| compound | space group | case | experimental value | method | remark | result |
|---|---|---|---|---|---|---|
| vacancy-ordered double perovskite Cs2TeI6 | - | - | - | HSEsol | - | computed Eg^dir 2.17 eV |
| β-K2SO4-type Tl2SeO4 | - | - | - | r2SCAN0 | it relaxed far from the starting structure | isotropic shear modulus 6.01 GPa; E_iso 16.4 GPa; ν (polycrystalline) 0.367; C11 22.5 GPa; C12 17.2 GPa; C13 15.7 GPa |
| Cr5Ge3 | I4/mcm | on the r2SCAN structure | - | RPA | - | ΔEf 0.04 eV/atom |
| NdAlO3 | R-3c | - | static permittivity 22.5 | r2SCAN+rVV10 | - | static k value 22.4 |
| B1 H4 Na1 | P42/nmc | - | bulk modulus 22.2 GPa (tetragonal) | HSEsol | - | bulk modulus B0 22 GPa |
| Cs2 Ge3 S8 Zn1 | P21/c | - | - | r2SCAN0 | it relaxed far from the starting structure | a 7.302 Å; unit-cell edge length b 17.010 Å; c 15.686 Å; crystallographic angle β 124.36 ° |
| CuSCN | Pbca | on the r2SCAN structure | CuSCN (rhombohedral beta-CuSCN, R3m): smallest direct gap 3.84 eV (film, UV-vis absorption) | B3LYP | - | computed Eg^dir 4.08 eV |
| LiCu3TiS4 | P-43m | - | - | revPBE | - | ΔEf -0.81 eV/atom |
| Cl2 Nb1 S2 | C2/m | - | a = 6.278, b = 11.091, c = 6.693 Å (crystal structure determination, on the paper's own axes) | MS2 | - | a 6.313 Å; unit-cell edge length b 11.117 Å; c 7.292 Å; crystallographic angle β 110.51 ° |
| Sc5Si3 | P63/mcm | - | formation enthalpy -719.1 kJ/mol (solute-solvent drop calorimetry at 1473 K) | optB88-vdW | - | ΔEf -0.78 eV/atom |
| zircon-type ScPO4 | - | - | - | LAK | - | computed Eg^dir 5.40 eV |
| trirutile ZnTa2O6 | - | - | ZnTa2O6 (Pbcn): static permittivity 38 (ceramic, microwave frequency) | BLYP | - | static k value 52.2 |